{"formula": "trigonal GaAlBAs₃(112̄0)", "sg": "P3m1", "case": "9.6 Å slab", "xc": "revPBE", "ionization potential (IP) [eV]": 4.9}
{"formula": "LaScTa2O8", "sg": "Cm", "case": "neutral Cu interstitial, 24-atom cell", "xc": "PBE", "displacement d_max of the most displaced host atom [Å]": 0.316}
{"formula": "tetragonal InLiO", "sg": "P4/mmm", "xc": "r²SCAN+rVV10", "DOS within ~0.2 eV of EF [states/eV per atom]": 0.117}
{"formula": "hexagonal bismuth tellurium chloride", "sg": "P6₃mc", "case": "two-dimensional crystal, N = 3 layers", "xc": "r²SCAN+D3(BJ)", "remark": "doubtful", "electron affinity (EA) [eV]": 6.6}
{"formula": "monoclinic LaAlNb₂O₈", "sg": "Cm", "xc": "PBE", "V/N [Å³/atom]": 15}
{"formula": "cubic mercury(II) telluride(110)", "sg": "F4̄3m", "case": "13.8 Å slab", "xc": "MS2", "ionization potential (IP) [eV]": 5.0, "experiment": "HgTe (F-43m): ionisation energy 5.5 eV (photoelectric threshold)"}
{"formula": "orthorhombic Co₃NiSi₈", "sg": "Cmmm", "case": "neutral interstitial oxygen atom (Oᵢ), 24 atoms per supercell, pure elements as reference", "xc": "r2SCAN", "formation energy E_f [eV]": -0.7}
{"formula": "CoNiAl2", "sg": "P21", "case": "(001) surface, 9.1 Å film", "xc": "PBE", "DOS within ~0.2 eV of EF [states/eV per atom]": 0.635}
{"formula": "hexagonal Zr₄CdSnC₂", "sg": "P6̄m2", "case": "lead-on-tin substitution (PbSn), substituted fraction x = 1/4", "xc": "LDA", "DOS within ~0.4 eV of EF [states/eV per atom]": 0.487}
{"formula": "C15 ZrMo₂", "sg": "Fd3̄m", "xc": "PBE", "DOS within ~0.4 eV of EF [states/eV per atom]": 0.652}
{"formula": "cubic metallic rhodium(311)", "sg": "Fm3̄m", "case": "4.6 Å slab", "xc": "PBEsol", "mean nearest-neighbour distance [Å]": 2.487, "distance between the top and bottom atomic planes of the slab [Å]": 2.902, "smallest interatomic separation [Å]": 2.487}
{"formula": "orthorhombic copper silver sulfide", "sg": "Cmcm", "xc": "LDA", "E_f [eV atom⁻¹]": -0.1}
{"formula": "NaLiAg6I8", "sg": "F-43m", "xc": "PET-OMAD-S (machine-learned potential)", "E_f [eV atom⁻¹]": -0.5}
{"formula": "A15 Nb3Ga", "sg": "Pm-3n", "xc": "PBEsol", "cell parameter a [Å]": 5.116, "experiment": "a = 5.164 Å (diffraction)"}
{"formula": "Ga4TeSe3", "sg": "Cm", "xc": "LDA", "electron effective mass m* [m₀]": 0.10}
{"formula": "monoclinic Mg₆CoNi₂", "sg": "P2", "xc": "MACE-MPA-0 (machine-learned potential)", "V/N [Å³/atom]": 17}
{"formula": "N-melilite (Y₂Si₃N₄O₃)", "xc": "revPBE", "remark": "doubtful: it includes the strain energy of another functional's geometry", "E_f [eV atom⁻¹]": -1.9}
{"formula": "orthorhombic titanium monosilicide(010)", "sg": "Cmmm", "case": "8.2 Å slab", "xc": "SevenNet-l3i5 (machine-learned potential)", "surface formation energy [J/m²]": 1.2}
{"formula": "monoclinic RuNiSi₄", "sg": "C2/m", "xc": "MACE-MPA-0 (machine-learned potential)", "remark": "without LO-TO splitting", "maximum zone-center phonon frequency (no LO-TO splitting) [1/cm]": 371}
{"formula": "rhombohedral Cd₈Te₃SSe₄", "sg": "R3m", "xc": "Stillinger-Weber (force field)", "elastic Debye temperature θD [K]": 229.6}
{"formula": "tetragonal niobium monophosphide(110)", "sg": "I4₁md", "case": "3.5 Å slab", "xc": "WC", "vacuum work function [eV]": 4.3}
{"formula": "orthorhombic Ni₄GeSi", "sg": "Pmn2₁", "case": "aluminum-on-silicon substitution (AlSi), substituted fraction x = 1/4", "xc": "PET-OMAD-S (machine-learned potential)", "substitutional energy [eV]": 0.1}
{"formula": "hexagonal TaNbC₂(112̄0)", "sg": "P6̄m2", "case": "7.4 Å slab", "xc": "PBEsol", "vacuum work function [eV]": 4.2}
{"formula": "NiAs-type vanadium monophosphide(101̄0)", "case": "10.7 Å slab", "xc": "PBEsol", "vacuum work function [eV]": 4.8}